- Cu5Ta (space group P4/mmm): r2SCAN meta-GGA atomic volume 12.6 Å3/atom
- InCr2Hf (space group P4/mmm): DFT (PBEsol) (remark: not the ground state) atomic volume 16.3 Å3/atom
- Ga3AlTe3Se (space group Cm): r2SCAN+D3(BJ) atomic volume 28.9 Å3/atom
- Pt5Mo3 (space group Cmmm): SevenNet-0 (machine-learned potential) atomic volume 15.5 Å3/atom
- Zr2I5Cl (space group Amm2): DFT-LDA atomic volume 34.0 Å3/atom
- Ag3Sr (space group P63/mmc): SOGGA atomic volume 23.4 Å3/atom
- FeY8Sb3Te4 (space group R-3m): DFT (PBEsol) atomic volume 27.8 Å3/atom
- Ni3In (space group P63/mmc), -0.8% uniaxial strain along [0001]: DFT (PBEsol) atomic volume 12.5 Å3/atom
- Pt2VS6 (space group R-3), spins alternating (10-11) planes: rVV10 atomic volume 19.0 Å3/atom
- Hg2CdMg2Te5 (space group C2): r2SCAN meta-GGA atomic volume 34.7 Å3/atom
- Al2NP (space group R3m), at 6 GPa: SCAN atomic volume 14.3 Å3/atom
- BiSbSeTe2 (space group C2), at 2 GPa: DFT (PBEsol) (remark: doubtful: the k-mesh, or the interpolation on it, may be too coarse) atomic volume 28.1 Å3/atom
- CN (space group Pnnm): r2SCAN meta-GGA atomic volume 6.2 Å3/atom
- Al2Ba3GeSi (space group C2/m): r2SCAN meta-GGA atomic volume 31.8 Å3/atom
- CO2 (space group Pbcn): r2SCAN+D3(BJ) (remark: doubtful) atomic volume 14.3 Å3/atom [experiment: CO2 (Pa-3): volume 14.82 Å³/atom (150 K, diffraction)]
- ZnGeSi2N4 (space group I-4): PET-OMat-S (machine-learned potential) atomic volume 11.5 Å3/atom
- Zr4TiS5 (space group C2/m): r2SCAN meta-GGA atomic volume 19.2 Å3/atom
- Ge3NbO8 (space group Cmmm): DFT-LDA atomic volume 9.2 Å3/atom
- PbAl5Ru6 (space group Cmmm): PET-MAD-S 1.6 (machine-learned potential) atomic volume 14.1 Å3/atom
- Ni9Fe2As (space group P4/mmm): r2SCAN meta-GGA atomic volume 11.0 Å3/atom
- K2Na2PoS (space group P4/nmm): DFT (PBEsol) atomic volume 30.8 Å3/atom
- Ti3Fe4Ga (space group P4/mmm): SCAN atomic volume 12.4 Å3/atom
- SrP6 (space group Fddd): SCAN+rVV10 atomic volume 21.3 Å3/atom
- ZnSr3 (space group P4/mmm): DFT-LDA atomic volume 34.6 Å3/atom